DFT results

Q: What does PBE+D3(BJ) give for indium monosulfide [R3m, #160]?
A: The volume is 26.2 Å³ per atom.
As measured, InS (Pnnm) has a volume of 23.29 Å³/atom (diffraction).

Q: What does r²SCAN+D3(BJ) give for a nanosheet of beta-gallium(II) sulfide [P63/mmc, #194] (1 layer)?
A: The formation energy is -0.79 eV per atom.

Q: What does r²SCAN give for a thin (0001)-oriented layer of Li5In4 (about 9 Å thick ({111} on the underlying cubic axes), with Cd for the outermost Li) (remark: doubtful)?
A: The density of states within about 0.2 eV of the Fermi level is 0.207 states/eV per atom.

Task: estimate the PBE result for a neutral carbon vacancy defect (site 2 of 3) in GeSi8C3 [Cm, #8] (36-atom cell).
Answer: density of states within about 0.4 eV of the Fermi level 0.180 states/eV per atom

Q: What does PBE give for the (11-20) surface of GeSi3 [P3m1] (7.7 Å film, hydrogen-capped)?
A: The electron affinity is 3.17 eV.

Task: estimate the optB88-vdW result for a nanosheet of Ta3S5Te [Cm, #8] (2 layers) (remark: doubtful).
Answer: work function 5.51 eV

Task: estimate the MACE-MPA-0 (machine-learned potential) result for a (010)-oriented TaWGe2Si2 surface [Amm2, #38] (7.0 Å film).
Answer: surface energy 1.48 J/m²

Q: What does PBEsol give for SnSi [F-43m, #216]?
A: The volume is 27.0 Å³ per atom.

Task: estimate the PBE result for the (11-20) surface of Ga2AlSb3 [P3m1] (4.4 Å film).
Answer: mean distance to the nearest neighbour 2.645 Å, distance between the film's outermost nuclei 2.798 Å and shortest distance between two atoms 2.642 Å

Q: What does HSE06@PBE give for Li6SbAs [R-3m, #166]?
A: The calculated band gap is 1.44 eV.

Task: estimate the PBEsol result for a (110)-oriented TiNbCN surface [P4/mmm, #123] (6.5 Å film).
Answer: density of states within about 0.2 eV of the Fermi level 0.397 states/eV per atom

Q: What does PBE+D3(BJ) give for a nanosheet of Janus PtSSe (2 layers)?
A: The mean distance to the nearest neighbour is 2.448 Å, the height between the outermost atoms is 7.415 Å and the mean spacing of the layers is 4.862 Å.

Task: estimate the PET-MAD-S 1.6 (machine-learned potential) result for germanium-site bismuth in ThGeSe [I4/mmm, #139] (1 in 10).
Answer: substitution energy 0.39 eV

Q: What does PBE give for FePd3 [Pmmm, #47]?
A: The density of states within about 0.4 eV of the Fermi level is 0.932 states/eV per atom, the spin polarisation near the Fermi level is -39.21 % and the largest spin moment on one atom is 3.191 μB.
In experiments on FePd3 (Pm-3m), the ordered moment is 3 μB (for Fe, neutron diffraction).

Task: estimate the r²SCAN+D3(BJ) result for zirconium-site antimony (site 1 of 2) in HfZr2S2Se2Te2 [C2, #5] (1 in 6).
Answer: substitution energy 4.15 eV

Q: What does MACE-MPA-0 (machine-learned potential) give for Ge9Si25P2 [Cm, #8] (far pair)?
A: The interaction energy of the pair (negative for attraction) is -0.080 eV.

Q: What does PET-MAD-S 1.6 (machine-learned potential) give for a neutral zirconium interstitial in hcp zirconium (36-atom cell, from the pure elements)?
A: The formation energy is 3.95 eV.

Q: What does PBE give for ScIn3Ga2N6 [Cm, #8]?
A: The volume is 14.6 Å³ per atom.

Task: estimate the PBE result for a (11-20)-oriented Ga2CS surface [R3m, #160] (7.0 Å film).
Answer: ionization energy 5.20 eV

Q: What does PBEsol give for a (100)-oriented In3NAs2 surface [Imm2, #44] (4.0 Å film)?
A: The ionization energy is 5.28 eV.

Q: What does rev-vdW-DF2 give for SnGeSe2 [Pmc21, #26]?
A: The lattice constant a is 4.030 Å, the lattice constant b is 4.447 Å, the lattice constant c is 11.30 Å, the density is 5.729 g/cm³, the mean distance to the nearest neighbour is 2.637 Å and the mean spacing of the layers is 5.649 Å.

Task: estimate the PBE result for magnesium metavanadate [C2/m, #12].
Answer: formation energy -2.43 eV per atom
In experiments on it, the formation enthalpy is -2.5341 eV/atom (298 K).

Task: estimate the revPBE+D3(BJ) result for a (101)-oriented CaCdF4 surface [P4/mmm, #123] (12.7 Å film).
Answer: calculated smallest direct gap 4.367 eV

Q: What does PBEsol give for a (001)-oriented cubic zirconium mononitride surface (11.4 Å film)?
A: The density of states within about 0.2 eV of the Fermi level is 0.331 states/eV per atom.